{"compound": "ScAsO4", "space_group": "P2_1/c", "method": "DFT (r2SCAN)", "lattice parameter along the a axis [Å]": 5.442, "b [Å]": 4.577, "lattice constant c [Å]": 5.336, "density ρ [g/cm^3]": 4.883, "⟨d_NN⟩ [Å]": 1.859, "∠(a, c) of the conventional cell [°]": 109.8}
{"compound": "MnGeN2", "space_group": "R-3m", "method": "DFT (r2SCAN)", "remark": "not the ground state", "lattice parameter along the a axis [Å]": 2.911, "lattice constant c [Å]": 17.52, "density ρ [g/cm^3]": 6.027, "⟨d_NN⟩ [Å]": 1.915, "measured": "MnGeN2 (MgGeN2 type, orthorhombic, Pna21): density = 5.15 g/cm³ (hydrostatic displacement in CCl4)"}
{"compound": "In2Al5As4Sb3", "space_group": "R3m", "method": "DFT (r2SCAN)", "lattice parameter along the a axis [Å]": 4.246, "lattice constant c [Å]": 73.05, "density ρ [g/cm^3]": 4.498, "⟨d_NN⟩ [Å]": 2.541}
{"compound": "SiSSe", "space_group": "P2_1/c", "system": "-1% uniaxial strain along [001]", "method": "HSE06+D3", "lattice parameter along the a axis [Å]": 6.675, "b [Å]": 7.927, "lattice constant c [Å]": 6.124, "density ρ [g/cm^3]": 2.961, "⟨d_NN⟩ [Å]": 2.174, "minimum first-shell coordination distance d_min of S [Å]": 2.130, "measured": "unstrained SiSSe (phase not stated): density = 2.63 g/cm³ (orthorhombic, shock-synthesised)"}
{"compound": "LuSiO", "space_group": "R-3m", "method": "hybrid DFT (HSE06)", "lattice parameter along the a axis [Å]": 3.723, "lattice constant c [Å]": 24.52, "density ρ [g/cm^3]": 7.415, "⟨d_NN⟩ [Å]": 2.264, "minimum first-shell coordination distance d_min of O [Å]": 2.214, "maximum distance from O to its first-shell neighbors [Å]": 2.261}
{"compound": "Hf3SSe2Te3", "space_group": "P3m1", "method": "r²SCAN+rVV10", "lattice parameter along the a axis [Å]": 3.831, "lattice constant c [Å]": 19.41, "density ρ [g/cm^3]": 7.461, "⟨d_NN⟩ [Å]": 2.734, "minimum first-shell coordination distance d_min of Hf [Å]": 2.547, "maximum distance from Hf to its first-shell neighbors [Å]": 2.857}
{"compound": "Mg3Y4Sn", "space_group": "R-3m", "method": "DFT (r2SCAN)", "lattice parameter along the a axis [Å]": 5.336, "lattice constant c [Å]": 26.16, "density ρ [g/cm^3]": 4.227, "⟨d_NN⟩ [Å]": 3.218}
{"compound": "Mg2Ge3ZnS6", "space_group": "P2/m", "method": "DFT (r2SCAN)", "lattice parameter along the a axis [Å]": 6.451, "b [Å]": 3.730, "lattice constant c [Å]": 9.136, "density ρ [g/cm^3]": 3.960, "⟨d_NN⟩ [Å]": 2.623, "∠(a, c) of the conventional cell [°]": 90.08}
{"compound": "Zr2TiSn2Se10", "space_group": "P3m1", "system": "-2.4% uniaxial strain along [1-100]", "method": "HSE06+D3", "lattice parameter along the a axis [Å]": 3.688, "lattice constant c [Å]": 31.61, "density ρ [g/cm^3]": 5.526, "⟨d_NN⟩ [Å]": 2.638, "minimum first-shell coordination distance d_min of Ti [Å]": 2.564, "maximum distance from Ti to its first-shell neighbors [Å]": 2.592}
{"compound": "MnTe", "space_group": "P6_3/mmc", "method": "DFT (PBEsol)", "remark": "doubtful", "lattice parameter along the a axis [Å]": 3.971, "lattice constant c [Å]": 6.189, "⟨d_NN⟩ [Å]": 2.766, "measured": "a = 4.12, c = 6.69 Å (NiAs type)"}
{"compound": "IrIn2BiO8", "space_group": "Cmmm", "system": "+1.6% biaxial strain in the (001) plane", "method": "DFT (r2SCAN)", "lattice parameter along the a axis [Å]": 6.854, "b [Å]": 7.038, "lattice constant c [Å]": 6.493, "density ρ [g/cm^3]": 8.046, "⟨d_NN⟩ [Å]": 2.027, "minimum first-shell coordination distance d_min of In [Å]": 2.123}
{"compound": "CrTi2HfN4", "space_group": "Cmmm", "system": "+1% uniaxial strain along [010]", "method": "DFT (PBEsol)", "lattice parameter along the a axis [Å]": 5.911, "b [Å]": 8.563, "lattice constant c [Å]": 3.042, "density ρ [g/cm^3]": 8.244, "⟨d_NN⟩ [Å]": 2.104, "minimum first-shell coordination distance d_min of Ti [Å]": 2.121}
{"compound": "Mg2CdGeS4", "space_group": "Cm", "system": "+1% biaxial strain in the (001) plane", "method": "r²SCAN+rVV10", "lattice parameter along the a axis [Å]": 5.369, "b [Å]": 5.357, "lattice constant c [Å]": 10.62, "density ρ [g/cm^3]": 3.933, "⟨d_NN⟩ [Å]": 2.528, "minimum first-shell coordination distance d_min of Ge [Å]": 2.459}
{"compound": "Sr2CuPd3P4", "space_group": "P-4m2", "system": "-1.5% biaxial strain in the (001) plane", "method": "DFT (r2SCAN)", "lattice parameter along the a axis [Å]": 4.218, "lattice constant c [Å]": 9.923, "density ρ [g/cm^3]": 6.414, "⟨d_NN⟩ [Å]": 2.599, "minimum first-shell coordination distance d_min of P [Å]": 2.416, "maximum distance from P to its first-shell neighbors [Å]": 2.481}
{"compound": "Co4ZnSi3", "space_group": "R3", "system": "-1.6% biaxial strain in the (0001) plane", "method": "DFT (r2SCAN)", "lattice parameter along the a axis [Å]": 6.130, "lattice constant c [Å]": 7.935, "density ρ [g/cm^3]": 7.435, "⟨d_NN⟩ [Å]": 2.263, "minimum first-shell coordination distance d_min of Zn [Å]": 2.390, "maximum distance from Zn to its first-shell neighbors [Å]": 2.712}
{"compound": "CO2-I", "system": "at 1 GPa", "method": "HSE06+D3", "lattice parameter along the a axis [Å]": 5.499, "density ρ [g/cm^3]": 1.758, "⟨d_NN⟩ [Å]": 1.161, "minimum first-shell coordination distance d_min of O [Å]": 1.161, "maximum distance from O to its first-shell neighbors [Å]": 1.161, "ΔV/V_0 [%]": -8.460, "measured": "CO2 (cubic, CO2 type, Pa-3) at ambient pressure: a = 5.575 Å (83 K); CO2 (solid, Pa-3) at ambient pressure: density = 1.53 g/cm³ (solid)"}
{"compound": "Mg6SnSiNF", "space_group": "F-43m", "system": "-1.6% uniaxial strain along [111]", "method": "DFT (r2SCAN)", "lattice parameter along the a axis [Å]": 8.664, "density ρ [g/cm^3]": 3.327, "⟨d_NN⟩ [Å]": 2.290, "minimum first-shell coordination distance d_min of Mg [Å]": 2.083, "maximum distance from Mg to its first-shell neighbors [Å]": 2.255, "strain averaged over the two transverse directions [%]": 0.377}
{"compound": "CrIn2Se2S2", "space_group": "Imma", "system": "spins alternating (110) planes", "method": "DFT (r2SCAN)", "lattice parameter along the a axis [Å]": 7.717, "b [Å]": 7.717, "lattice constant c [Å]": 11.11, "density ρ [g/cm^3]": 5.061, "⟨d_NN⟩ [Å]": 2.550}
{"compound": "In7GaP5As3", "space_group": "P3m1", "method": "DFT (r2SCAN)", "lattice parameter along the a axis [Å]": 4.180, "lattice constant c [Å]": 27.52, "density ρ [g/cm^3]": 4.997, "⟨d_NN⟩ [Å]": 2.540}
{"compound": "Sn2MnSe3S3", "space_group": "Cm", "system": "+1.5% biaxial strain in the (001) plane", "method": "r²SCAN+rVV10", "lattice parameter along the a axis [Å]": 13.81, "b [Å]": 3.720, "lattice constant c [Å]": 8.692, "density ρ [g/cm^3]": 4.842, "⟨d_NN⟩ [Å]": 2.523, "minimum first-shell coordination distance d_min of Se [Å]": 2.518}
{"compound": "delafossite AgInO2", "space_group": "R-3m", "method": "hybrid DFT (HSE06)", "lattice parameter along the a axis [Å]": 3.300, "lattice constant c [Å]": 18.90, "density ρ [g/cm^3]": 7.115, "⟨d_NN⟩ [Å]": 2.108, "minimum first-shell coordination distance d_min of In [Å]": 2.184, "maximum distance from In to its first-shell neighbors [Å]": 2.184, "measured": "a = 3.277, c = 18.887 Å (3-layer polytype, powder XRD)"}
{"compound": "RuIrNi3Al5", "space_group": "P4mm", "system": "+3% biaxial strain in the (001) plane", "method": "DFT (r2SCAN)", "lattice parameter along the a axis [Å]": 3.030, "lattice constant c [Å]": 13.92, "density ρ [g/cm^3]": 7.851, "⟨d_NN⟩ [Å]": 2.533, "minimum first-shell coordination distance d_min of Ni [Å]": 2.503, "maximum distance from Ni to its first-shell neighbors [Å]": 3.030}
{"compound": "Ag3AsO4", "space_group": "P-43n", "system": "at 2 GPa", "method": "DFT (r2SCAN)", "lattice parameter along the a axis [Å]": 6.100, "density ρ [g/cm^3]": 6.766, "⟨d_NN⟩ [Å]": 1.949, "minimum first-shell coordination distance d_min of O [Å]": 1.708, "maximum distance from O to its first-shell neighbors [Å]": 1.708, "ΔV/V_0 [%]": -2.141, "measured": "Ag3AsO4 (H2_1, P-43n) at ambient pressure: a = 6.132 Å (90 K, diffraction); Ag3AsO4 (P-43n) at ambient pressure: density = 6.657 g/cm³ (298 K)"}
{"compound": "Y2CuGe6", "space_group": "Amm2", "method": "DFT (r2SCAN)", "lattice parameter along the a axis [Å]": 4.091, "b [Å]": 4.003, "lattice constant c [Å]": 21.33, "density ρ [g/cm^3]": 6.436, "⟨d_NN⟩ [Å]": 2.545, "measured": "a = 4.107, b = 3.995, c = 20.937 Å (polycrystal, powder X-ray diffraction, on the paper's own axes)"}
{"compound": "CrPt3Se8", "space_group": "C2/m", "method": "r²SCAN+rVV10", "lattice parameter along the a axis [Å]": 10.44, "b [Å]": 7.430, "lattice constant c [Å]": 8.282, "density ρ [g/cm^3]": 8.448, "⟨d_NN⟩ [Å]": 2.513, "∠(a, c) of the conventional cell [°]": 129.0}
{"compound": "CaAu4Sn", "space_group": "F-43m", "method": "DFT (r2SCAN)", "lattice parameter along the a axis [Å]": 7.917, "density ρ [g/cm^3]": 12.67, "⟨d_NN⟩ [Å]": 2.959}
{"compound": "Sc3VRu4", "space_group": "R-3m", "method": "DFT (r2SCAN)", "lattice parameter along the a axis [Å]": 4.444, "lattice constant c [Å]": 21.78, "density ρ [g/cm^3]": 7.889, "⟨d_NN⟩ [Å]": 2.625}
{"compound": "Al5SiS4", "space_group": "I4/m", "method": "DFT (PBEsol)", "lattice parameter along the a axis [Å]": 8.115, "lattice constant c [Å]": 5.104, "density ρ [g/cm^3]": 2.877, "⟨d_NN⟩ [Å]": 2.504, "minimum first-shell coordination distance d_min of Al [Å]": 2.496, "maximum distance from Al to its first-shell neighbors [Å]": 2.694}
{"compound": "NaLiSc2S4", "space_group": "P3m1", "system": "at 4 GPa", "method": "hybrid DFT (HSE06)", "lattice parameter along the a axis [Å]": 3.643, "lattice constant c [Å]": 25.18, "density ρ [g/cm^3]": 2.846, "⟨d_NN⟩ [Å]": 2.586, "minimum first-shell coordination distance d_min of Sc [Å]": 2.548, "maximum distance from Sc to its first-shell neighbors [Å]": 2.561}
{"compound": "Fe3Al", "space_group": "I4/mmm", "system": "spins ferromagnetic", "method": "DFT (PBEsol)", "lattice parameter along the a axis [Å]": 3.987, "lattice constant c [Å]": 11.40, "density ρ [g/cm^3]": 7.128, "⟨d_NN⟩ [Å]": 2.445, "measured": "Fe3Al (Fm-3m): density = 6.72 g/cm³"}
{"compound": "Fe2Rh5Pt", "space_group": "I4/mmm", "system": "-1.5% biaxial strain in the (001) plane", "method": "DFT (r2SCAN)", "lattice parameter along the a axis [Å]": 5.293, "lattice constant c [Å]": 7.717, "density ρ [g/cm^3]": 12.61, "⟨d_NN⟩ [Å]": 2.647, "minimum first-shell coordination distance d_min of Rh [Å]": 2.647, "maximum distance from Rh to its first-shell neighbors [Å]": 2.688}
{"compound": "rhombohedral BiAlO3", "space_group": "R3c", "system": "-1.2% uniaxial strain along [11-20]", "method": "hybrid DFT (HSE06)", "lattice parameter along the a axis [Å]": 5.376, "lattice constant c [Å]": 13.38, "density ρ [g/cm^3]": 8.533, "⟨d_NN⟩ [Å]": 1.940, "minimum first-shell coordination distance d_min of O [Å]": 1.860, "maximum distance from O to its first-shell neighbors [Å]": 2.021, "measured": "unstrained BiAlO3 (perovskite, R3c): density = 8.201 g/cm³ (from unit-cell volume); unstrained BiAlO3 (trigonal, R3c): a = 5.375, c = 13.393 Å"}